First-principles data

formula	symmetry	system	method	remark	average volume per atom [A^3/atom]	lab value
InCu7O4	P2/m	+3% uniaxial strain along [001]	DFT-PBE	-	15	-
SiSe2	No. 72	-2.4% uniaxial strain along [001]	r2SCAN+D3(BJ)	-	27	unstrained SiSe2 (Ibam): volume = 28.28 Å³/atom (diffraction)
TiF2Br2	No. 65	+1.6% biaxial strain in the (010) plane	MACE-MPA-0+D3(BJ) (machine-learned potential)	-	26	-
FePtNi2	Pmmm	-0.8% biaxial strain in the (001) plane	EAM (force field)	-	11	-
BiCu2SbS4	No. 11	+1.2% uniaxial strain along [010]	DFT-PBE	-	22	-
SnGeO4	I41md	-1.5% biaxial strain in the (001) plane	rigid-ion Morse (force field)	-	10	-
TiGe	P63/mmc	-	DFT-r2SCAN	-	21	-
γ-CuBr	No. 216	-	DFT-PBEsol	-	22	volume = 23.03 Å³/atom (diffraction)
MoNbSe3Te	No. 156	-1% biaxial strain in the (0001) plane	optB88-vdW	-	23	-
ScInZn3O6	No. 160	-	PET-OMAD-S (machine-learned potential)	-	12	-
Nb3TaN4	No. 6	+0.5% uniaxial strain along [010]	PET-OMat-S (machine-learned potential)	-	13	-
InN	-	-	DFT-r2SCAN	-	16	volume = 15.39 Å³/atom (diffraction)
NiCoRuSi6	No. 156	+1% biaxial strain in the (0001) plane	DFT-PBEsol	-	14	-
GaPt2La2As	No. 44	-	SevenNet-0 (machine-learned potential)	-	23	-
AlB2N3	No. 155	-	rVV10	-	11	-
GeSi4C5	No. 160	at 0.5 GPa	GFN1-xTB (tight binding)	-	12	-
Nb3MoS8	Pmm2	-	GFN1-xTB (tight binding)	doubtful: it relaxed to a cell whose proportions differ from the given one's by over 8%	17	-
CuScS2	No. 156	at 3 GPa	DFT-PBE	-	18	CuScS2 (P3m1) at ambient pressure: volume = 18.40 Å³/atom (diffraction)
CdPb3Te4	Pm-3m	+1.6% biaxial strain in the (001) plane	PET-OMAD-S (machine-learned potential)	-	33	-
InP	No. 166	-	GFN1-xTB (tight binding)	-	28	InP (F-43m): volume = 25.41 Å³/atom (diffraction)
SnAu2Se3	No. 44	-	DFT-PBE	-	29	-
Ti2SrBaO6	No. 25	-	SevenNet-0 (machine-learned potential)	-	13	-
beta-GaSe	No. 194	-	PET-OMat-S+D3(BJ) (machine-learned potential)	-	25	volume = 24.24 Å³/atom (diffraction)
cubic CsPbF3	Pm-3m	-	DFT-PBE	-	24	volume = 21.77 Å³/atom (diffraction)